trigonal MoSeTe (#164), two-dimensional crystal, 2 layers thick | HSE06@PBE | theoretical Eg (direct) 1.810 eV
Sn2GeSeTe2 (P21/m), (010) surface, 8.7 Å film | GGA-PBE | E_vac − E_CBM 3.98 eV
monoclinic Na3HF2(0 0 1) slab (#12), d_slab = 12.7 Å | HSE06@PBE | theoretical Eg (direct) 4.731 eV
tetragonal Ga2NiPt (#123) | GGA-PBEsol | density of states N(E) averaged over approximately EF ± 0.2 eV 0.456 states/eV per atom | Fermi velocity averaged over the Fermi surface 6.370 10⁵ m/s
yuanjiangite (SnAu), substitutional Pb on the Sn site (Pb_Sn), 1 of 16 replaced | MACE-MPA-0 (machine-learned potential) | energy of substitution 0.20 eV
rhombohedral ordered In0.4Ga0.4Al0.2Sb (#160) | HSE | theoretical bandgap energy 0.26 eV
monoclinic ordered PtGe0.5Si0.5(0 1 0) slab (#11), d_slab = 7.3 Å | LDA (remark: doubtful: it includes the strain energy of another functional's geometry) | E_surf 1.76 J m⁻²
rhombohedral Sn3ZrS8 (#166), substitutional P on the S site (P_S) (next to 3 Sn), 1 of 16 replaced | MACE-MPA-0 (machine-learned potential) | energy of substitution 1.74 eV
rhombohedral InYTeSe (#160) | HSE | theoretical bandgap energy 0.51 eV
tetragonal HgK2O2(1 0 0) slab (#139), d_slab = 3.9 Å | HSE06@PBE | E_vac − E_CBM 0.82 eV
rhombohedral Sb2STe2 (#160) | MACE-MPA-0+D3(BJ) (machine-learned potential) | cell volume per atom 28.4 Å^3/atom
Heusler Ga2IrLi, substitutional Ge on the Ga site (Ge_Ga), 1 of 16 replaced | r²SCAN | cell parameter a 6.035 Å | mean dopant–neighbour distance over the 8 closest atoms 2.590 Å | atomic volume change ΔΩ/Ω0 0.257 %
orthorhombic ordered Ge0.5Si0.5O2(1 0 0) slab (#31), d_slab = 7.0 Å | HSE06@PBE | theoretical bandgap energy 2.83 eV
orthorhombic rubidium tetrafluoroborate (#63) | optB88-vdW | theoretical bandgap energy 7.49 eV
tetragonal ordered Mg0.25Zn0.75O (#115), substitutional Ga on the Zn site (Ga_Zn) (site 2 of 2), 1 of 12 replaced | GGA-PBE | theoretical widest gap in the density of states around EF 1.084 eV | theoretical energy separation between the highest filled and lowest empty states 0.000 eV [observed: Mg0.25Zn0.75O (alloy, P63mc): band gap 3.83 eV (film, optical absorption)]
CoPdNi4Si12 (Cmmm) | PET-OMat-S (machine-learned potential) | cell volume per atom 13.6 Å^3/atom